DFT results

formula, space group, system, measured, theory, ionization potential [eV]
InGaN2, Pmc21, "(010) surface, 11.7 Å film", -, GGA-PBE, 5.11
Mg3HgS2Se2, "P3m1, trigonal", "(11-20)-oriented surface, 4.1 Å film", -, r²SCAN+D3(BJ), 6.31
gallium monosulfide (GaS), -, sheet, -, GGA-PBE, 6.24
rock-salt BaO, Fm-3m, "(110) surface, 9.9 Å film", BaO (Fm-3m): ionisation energy 5 eV (photoemission threshold), GGA-PBEsol, 2.69
Ga2AlB2P5, R3m, "(11-20) surface, 7.2 Å film", -, HSE, 5.76
rutile titanium(IV) oxide, -, "(001)-oriented surface, 7.4 Å film", "ionisation energy 7.57 eV (single crystal, (001) face, UPS work function plus XPS valence-band edge)", GGA-PBE, 5.68
Ga3Sb2P, "Imm2, orthorhombic", "(010)-oriented surface, 6.2 Å film", -, r²SCAN, 5.06
monoclinic hafnium(IV) oxide, "P2_1/c, monoclinic", "(001)-oriented surface, 10.6 Å film", -, r²SCAN, 7.48